DFT results

AlB2-type MgB₂ was studied in PBE+D3, where its elastic constant C33 equals 276 GPa, its elastic constant C44 equals 80.9 GPa and its elastic constant C66 equals 193 GPa.
Within r2SCAN+rVV10, orthorhombic ZnSb (Pbca) is found to have a formation energy per atom of -0.06 eV atom⁻¹. In the lab, it shows a formation enthalpy of -14.6 kJ/mol.
Within r²SCAN, CsCl-type NiTi is found to have a polycrystalline shear modulus G of 34.5 GPa, an E (polycrystalline average) of 97.1 GPa, a Poisson's ratio (polycrystalline average) of 0.407, an elastic constant C11 of 204 GPa, an elastic constant C12 of 160 GPa and an elastic constant C13 of 160 GPa. Measurements on NiTi (Pm-3m) find a Young's modulus of 83 GPa (austenite, approximate), a Poisson's ratio of 0.33 (austenite, typical value for wire), a C11 of 180 GPa (B2) and a C12 of 150 GPa (B2). Measurements on NiTi (phase not stated) find a shear modulus of 27 GPa (parent (austenite) phase).
Within LDA, CsTa₃O₁₂Se₂ (P3̄m1) is found to have an a-axis length of 5.505 Å and a unit-cell parameter c of 10.253 Å. In the lab, CsTa3O12Se2 (P-3m1) shows a = 5.515, c = 10.571 Å (293 K, diffraction).
Within r2SCANh, monoclinic TaInO₄ is found to have an incompressibility of 197 GPa. Experimentally, TaInO4 (P2/c) has a bulk modulus of 179 GPa (wolframite).
Within PBE0, In₂La₂BaS₇ (Pbam) is found to have a computed min. direct gap of 2.95 eV.
Within HSE06 with spin-orbit coupling, tetragonal AuCsCl₃ perovskite (I4/mmm) (geometry optimized at the r²SCAN+rVV10 level) is found to have a computed min. direct gap of 1.01 eV.
WB₄ (P6₃/mmc) was studied in optB86b-vdW, where its elastic constant C33 equals 966 GPa, its elastic constant C44 equals 152 GPa and its elastic constant C66 equals 217 GPa.